First-principles data

Cd3NbAu4 (P4/mmm) was studied in DFT-HSE06, where its atomic volume equals 18.5 Å³/atom.
Ag6Ta7 (R-3m) was studied in N12, where its DOS within ~0.4 eV of EF equals 0.862 states/eV per atom.
Sn2SrBaSe4 (P2/m) was studied in DFT-r2SCAN, where its elastic Debye temperature θD equals 232.7 K.
Within DFT-PBEsol, NaMgBiI6 (P312) (remark: doubtful) is found to have a conduction-band effective mass of 0.80 m_0.
Pd8Hf (I4/mmm) was studied in MS-B86bl, where its atomic volume equals 15.2 Å³/atom.
ZrPt4Se8Te2 (P3m1) was studied in optPBE-vdW, where its calculated bandgap equals 0.00 eV.
IrLa2Ba (R-3m) (biaxial ε∥ = -0.5%, (0001) plane) was studied in DFT-r2SCAN, where its lattice strain perpendicular to the (0001) planes equals 0.318 %.
RhSi2 (Fm-3m) (in the unit cell of RhGe2) was studied in DFT-HSE06, where its calculated bandgap equals 0.00 eV.
Within DFT-r2SCAN, Sn2Ge5Se7 (R-3m) (biaxial ε∥ = +1.5%, (0001) plane) is found to have a total energy per atom referenced to zero strain of 3.064 meV/atom and an average of the two in-plane principal stresses (tension taken as positive) of 1.459 GPa.
Within DFT-HSE06, sodium hexafluorotantalate (NaTaF6) (Fm-3m) (+3% equibiaxial strain in (111), other strain components zero) is found to have a calculated lowest direct band-gap energy E_dir of 8.578 eV, a total energy per atom referenced to zero strain of 3.165 meV/atom and an average of the two in-plane principal stresses (tension taken as positive) of 1.243 GPa.
Se (C2/m) (at 8 GPa) was studied in r2SCAN+D3(BJ) (remark: doubtful: the k-mesh, or the interpolation on it, may be too coarse), where its atomic volume equals 21.1 Å³/atom. Experiment gives Se (P21/c) at ambient pressure a volume of 28.47 Å³/atom (173 K, diffraction).
BeSnGe2P4 (I-4) was studied in PET-OMAD-S (machine-learned potential), where its atomic volume equals 20.4 Å³/atom.
PtNiNb5Ti (Pmm2) (biaxial ε∥ = +1.5%, (100) plane) was studied in MACE-MPA-0 (machine-learned potential), where its atomic volume equals 17.1 Å³/atom.
Within DFT-PBEsol, Al3NiLuLa2Ge2 (Amm2) (+3% uniaxial deformation along [010], cell otherwise fixed) is found to have a calculated bandgap of 0.00 eV.
Au6La2Si (P-3m1) was studied in DFT-PBEsol, where its bulk modulus B equals 112 GPa.
Within DFT-HSE06, Co2LiIO6 (R3) (biaxial ε∥ = -0.75%, (10-10) plane) is found to have a calculated lowest direct band-gap energy E_dir of 2.419 eV, a total energy per atom referenced to zero strain of 0.807 meV/atom and an average of the two in-plane principal stresses (tension taken as positive) of -1.982 GPa.